Computed values

- WS2 (space group P63/mmc), +1.2% biaxial strain in the (0001) plane: PBE0@PBE theoretical VBM–CBM gap 1.98 eV [experiment: unstrained WS2 (P63/mmc): band gap = 1.35 eV (indirect, bulk)]
- HfZr3O8 (space group Pm): MACE-MPA-0 (machine-learned potential) ΔH_f -3.56 eV atom⁻¹
- WMo2N3 (space group P-3m1), +1% biaxial strain in the (0001) plane: optB88-vdW density of states within about 0.4 eV of the Fermi energy 0.461 states/eV per atom
- SrBeTiPb2 (space group P4/nmm), -1.5% biaxial strain in the (001) plane: DFT (PBE) volume 24.5 A^3/atom
- zinc-blende BP (space group F-43m), -4.5% uniaxial strain along [111]: GW (G₀W₀@PBE) theoretical E_g (direct) 3.766 eV [experiment: BP (F-43m): smallest direct gap = 4.25 eV (film, photo- and electroreflectance)]
- TaMo3 (space group P4/mmm): AM05 density of states within about 0.4 eV of the Fermi energy 0.519 states/eV per atom
- full-Heusler NiRh2Sn: revPBE density of states within about 0.2 eV of the Fermi energy 1.269 states/eV per atom, mean carrier speed at the Fermi energy 1.758 10⁵ m/s, spin polarization near the Fermi level -76.71 %, largest local magnetic moment (spin contribution) 0.693 Bohr magnetons
- Ti3Nb2VN6 (space group Amm2): TPSS (remark: doubtful: it includes the strain energy of another functional's geometry) ΔH_f -1.37 eV atom⁻¹
- WCr2B3 (space group Amm2), +2% biaxial strain in the (001) plane: PET-OMat-S (machine-learned potential) volume 9.4 A^3/atom
- Sc2BiAlO6 (space group R3): DFT (PBEsol) ΔH_f -2.86 eV atom⁻¹
- Ti3AlC (space group Pm-3m): DFT-LDA volume 13.8 A^3/atom
- MoVP2I2 (space group P-6m2), at 1.5 GPa: rev-vdW-DF2 relative change in volume ΔV/V_0 -4.412 %
- TiPtSe4 (space group P-3m1): PBE+D3(BJ) density of states within about 0.4 eV of the Fermi energy 0.316 states/eV per atom
- In4Al4As7Sb (space group Pm): MACE-MPA-0 (machine-learned potential) volume 27.0 A^3/atom
- CsRbSnF6 (space group P3m1): DFT (PBEsol) mass per unit volume 4.600 g/cc, mean NN distance 2.218 angstrom, lattice parameter a 6.182 angstrom, unit cell dimension c 4.920 angstrom, average nearest-neighbor distance at the 6-coordinate Sn site 1.988 angstrom
- SnGeO4 (space group F-43m), on the lattice of TiGeO4: DFT (PBE) mean NN distance 1.720 angstrom, average nearest-neighbor distance at the 4-coordinate Sn site 1.868 angstrom
- triclinic NiV2O6, +2% uniaxial strain along [001]: DFT (PBEsol) volume 10.6 A^3/atom [experiment: unstrained NiV2O6 (P-1): volume = 10.88 Å³/atom (diffraction)]
- CsSi (space group I41/acd), +1.5% biaxial strain in the (100) plane: DFT (PBEsol) hole eff. mass (directional harmonic avg.) 1.206 mₑ, energy relative to the unstrained structure 1.300 meV atom⁻¹, average in-plane stress (tensile positive) 0.401 GPa
- tausonite (SrTiO3), -2.4% uniaxial strain along [110]: DFT (PBEsol) energy relative to the unstrained structure 6.557 meV atom⁻¹, σ (uniaxial, tension positive) -7.225 GPa
- brownmillerite Sr2In2O5, -0.8% uniaxial strain along [100]: MACE-MPA-0 (machine-learned potential) volume 16.1 A^3/atom [experiment: unstrained Sr2In2O5 (Ima2): volume = 15.46 Å³/atom (diffraction)]
- HfNb4N5 (space group I4/mmm), +0.75% uniaxial strain along [001]: DFT (PBE) density of states within about 0.2 eV of the Fermi energy 0.369 states/eV per atom, energy relative to the unstrained structure 0.819 meV atom⁻¹, σ (uniaxial, tension positive) 3.569 GPa
- Ba4AlGa3Si4H4 (space group P3m1), on the lattice of Sr4AlGa3Si4H4: DFT (PBEsol) mean NN distance 2.086 angstrom, average nearest-neighbor distance at the 3-coordinate Ba site 2.461 angstrom
- BiAlO3 (space group R3m), +1.5% biaxial strain in the (0001) plane: PET-OMat-S (machine-learned potential) energy relative to the unstrained structure 5.426 meV atom⁻¹, average in-plane stress (tensile positive) 4.867 GPa
- BaSrHf2O6 (space group Imm2): PBE+U (remark: doubtful) hole eff. mass (directional harmonic avg.) 1.957 mₑ